Calculated properties

r2SCAN+D4 gives hydrogen chloride (Cmc2$_{1}$, #36) a volume of 18.8 Å³ per atom. Measurements on it find a volume of 19.77 Å³/atom (diffraction).
rev-vdW-DF2 predicts that mercuric oxide (P6$_{3}$mc, #186) has a density of 10.11 g/cm³ and a states at Fermi level of 0.063 per eV per atom. As measured, HgO (Pnma) has a density of 11.14 g/cm³ (293 K, red form).